{"formula": "ordered Ba0.5Sr0.25Ca0.25Te", "sg": "P2/m", "xc": "HSE06", "calculated direct band gap [eV]": 2.283, "hole conductivity effective mass (directional harmonic mean) [m_0]": 0.401}
{"formula": "Al2In4SbPAs4", "sg": "Cm", "xc": "DD-RSH-CAM+SOC", "calculated direct band gap [eV]": 0.857}
{"formula": "LaFCl2", "sg": "R3m", "xc": "HSE06+D3", "remark": "doubtful: two programs disagree under rev-vdW-DF2", "calculated direct band gap [eV]": 6.196}
{"formula": "C8H10P2", "sg": "P21/c", "case": "at 4 GPa", "xc": "M06-SX", "calculated direct band gap [eV]": 4.346}
{"formula": "vacancy-ordered double perovskite Cs2PtCl6", "case": "+0.8% [110] uniaxial strain", "xc": "DSH", "calculated direct band gap [eV]": 5.147, "experiment": "unstrained Cs2PtCl6 (Fm-3m): optical gap 2.16 eV (powder)"}
{"formula": "15R-SiC", "xc": "WC", "calculated direct band gap [eV]": 3.202, "experiment": "SiC (cubic, F-43m): smallest direct gap 6.0 eV (300 K)"}
{"formula": "ZnN2O6", "sg": "Pa-3", "case": "-2.4% strain along the [110] axis, no transverse cell relaxation", "xc": "HSE06@PBE", "calculated direct band gap [eV]": 5.519}
{"formula": "KInP2S7", "sg": "C2", "xc": "GW (G0W0@r²SCAN)", "calculated direct band gap [eV]": 3.740}
{"formula": "Cd2PbSe2Te", "sg": "P3m1", "xc": "MGGAC", "calculated direct band gap [eV]": 1.736}
{"formula": "CsIBr", "sg": "Cm", "xc": "HSE06", "calculated direct band gap [eV]": 2.131}
{"formula": "ordered Cd0.25Hg0.75Te", "sg": "Pmn2_1", "case": "biaxially strained by -0.75% in the (001) plane", "xc": "HSE06", "calculated direct band gap [eV]": 0.331}
{"formula": "BeMg2SeTe2", "sg": "Imm2", "case": "biaxially strained by -1.2% in the (010) plane", "xc": "AK13", "calculated direct band gap [eV]": 3.158}